* rhombohedral Ca3SiO5 (space group R3m): PBEsol formation energy -3.08 eV per atom [measured: formation enthalpy = -2929 kJ/mol, or -3.3732 eV/atom (hatrurite, 298 K)]
* TiSnS₃Se (space group P3m1, trigonal), point defect S_Sn⁰, 24 atoms per supercell: HSE06 theoretical widest gap near the Fermi level 0.852 eV, theoretical gap between filled and empty levels 0.852 eV
* ZrTiS4 (space group P-3m1), under +1% of biaxial strain in the (0001) plane: HSE06 theoretical widest gap near the Fermi level 0.797 eV, theoretical gap between filled and empty levels 0.797 eV
* In3P2As (space group I-4m2), (100) surface, 6.3 Å film: PBEsol theoretical smallest direct gap 0.967 eV
* C (space group Fd-3m), neutral H interstitial, 54-atom cell: PBEsol theoretical widest gap near the Fermi level 1.105 eV, theoretical gap between filled and empty levels 0.000 eV [measured: undoped C (diamond, Fd-3m): band gap = 5.5 eV]
* vacancy-ordered double perovskite cesium tellurium bromide: PBEsol volume 35.8 Å³ per atom [measured: volume = 35.71 Å³/atom (diffraction)]
* α-GeSe (space group Pnma), sheet, 4 layers: LDA ionization potential 4.78 eV [measured: GeSe (orthorhombic layered, Pnma): ionisation energy = 5.48 eV (XPS)]
* TaMoGe2Si2 (space group C2/m), (100) surface, 4.1 Å film: PBEsol density of states within about 0.2 eV of the Fermi level 0.815 states/eV per atom
* ordered SnS₁.₅Te₀.₅ (space group P3m1, trigonal), point defect Va_S⁰ (site 2 of 3), 24 atoms per supercell: rev-vdW-DF2 density of states within about 0.4 eV of the Fermi level 0.334 states/eV per atom
* ordered In₀.₅GaAl₀.₅O₃ (space group R3, rhombohedral), point defect Zn_In, 1 of 4 replaced: RPBE (remark: doubtful: it includes the strain energy of another functional's geometry) substitution energy 1.71 eV
* ordered Sn₀.₂₅Si₀.₂₅Ge₀.₅ (space group R3m, rhombohedral), (11-20) facet, 6.2-Å-thick slab passivated with hydrogen: PBE ionization potential 4.61 eV
* ordered NbWS₀.₅Se₃.₅ (space group Pm, monoclinic), point defect Br_Se (site 7 of 7), 1 of 14 replaced: optB88-vdW (remark: doubtful: it includes the strain energy of another functional's geometry) substitution energy -0.87 eV
* In₂BAlN₄ (space group I-4, tetragonal), (100) facet, d_slab = 4.6 Å: revPBE+D3(BJ) (remark: doubtful: it includes the strain energy of another functional's geometry) surface energy 2.01 J/m²
* ordered Hf₀.₅Zr₀.₅MoSi (space group Pmc2₁, orthorhombic), point defect Oᵢ⁰, 24-atom cell, μi = μi(pure element): PBEsol formation energy -2.56 eV
* TaSi4C5 (space group P3m1), In substituting for Si (site 4 of 4), 1 in 28: GFN1-xTB (tight binding) density of states within about 0.4 eV of the Fermi level 0.232 states/eV per atom
* layered hexagonal aluminum nitride (space group P6₃/mmc, hexagonal), (10-10) facet, d_slab = 8.6 Å: PBE ionization potential 4.74 eV [measured: AlN (P63mc): ionisation energy = 9.5 eV (air-exposed epitaxial film, unchanged after sputter and anneal, synchrotron ARUPS)]
* monoclinic germanium phosphide: r2SCAN+D3(BJ) lattice constant a 15.38 Å, lattice constant b 3.631 Å, lattice constant c 9.243 Å, density 4.094 g/cm³, mean distance to the nearest neighbour 2.338 Å, β of the conventional cell 102.4 ° [measured: a = 15.195, b = 3.634, c = 9.194 Å (single crystal, single-crystal X-ray diffraction, on the paper's own axes); GeP (tetragonal high-pressure phase (distorted NaCl), quenched, I4mm): density = 4.9 g/cm³ (X-ray density)]
* ordered Hf₀.₅Zr₀.₅Ge₀.₅Si₀.₅O₄ (space group I-4, tetragonal): PBEsol volume 10.0 Å³ per atom
* TaNbC (space group P3m1, trigonal): PET-OMat-S (machine-learned potential) shear modulus (Hill average) 100.7 GPa, Young's modulus (Hill average) 262.1 GPa, elastic constant C11 400.9 GPa, elastic constant C12 111.5 GPa, elastic constant C13 132.8 GPa, elastic constant C33 422.8 GPa
* cadmoselite (cadmium selenide), point defect As_Se, 1 of 18 replaced: PBE+D4 (remark: doubtful) net spin moment of the cell 0.005 μB, largest spin moment on one atom 0.001 μB
* tin dioxide (space group P3₂21, trigonal), (0001) facet, d_slab = 10.4 Å: PBE electron affinity 5.49 eV [measured: SnO2 (P42/mnm): electron affinity = 4.9 eV]
* InAl2P3 (space group Cm), Hf substituting for In (site 2 of 2), 1 in 6: PBEsol (remark: doubtful) net spin moment of the cell 0.322 μB, largest spin moment on one atom 0.083 μB
* CdHgZnTe3 (space group Imm2), (010) surface, 4.5 Å film: HSE06@PBE theoretical smallest direct gap 2.296 eV
* WCu (space group P4/nmm, tetragonal), (100) facet, d_slab = 4.8 Å: PET-OMat-S (machine-learned potential) surface energy 2.39 J/m²
* Sc₅AlN₆ (space group C2/m, monoclinic), (100) facet, d_slab = 19.9 Å: HSE06+D3(BJ) theoretical smallest direct gap 1.047 eV
* ordered GaTe₀.₅S₀.₅, 2D form: PBE highest zone-centre vibration of the computed cell 301.4 cm⁻¹
* Sr5CaSnGeO2 (space group Amm2): r2SCAN (remark: doubtful: it includes the strain energy of another functional's geometry) energy of mixing from Sr6SnGeO2 and Ca6SnGeO2 in the P4/mmm structure 6.985 meV/atom
* K2AgBiSb2 (space group P-4m2), Ge substituting for Bi, 1 in 4: PBEsol density of states within about 0.4 eV of the Fermi level 0.223 states/eV per atom
* CuGaW₂O₈ (space group P2, monoclinic), point defect N_O (site 3 of 4), doped with 3.12% nitrogen: r2SCAN+D3(BJ) theoretical widest gap near the Fermi level 0.705 eV, theoretical gap between filled and empty levels 0.000 eV
* fcc lanthanum (space group Fm-3m, cubic): LDA density of states within about 0.4 eV of the Fermi level 1.541 states/eV per atom
* SrRuBi₂ (space group C2/m, monoclinic), point defect Va_Ru⁰, 32-atom cell, μi = μi(pure element): PBEsol (remark: doubtful) formation energy -0.38 eV
* ZnSnBr₆, 2D form: rSCAN ionization potential 7.48 eV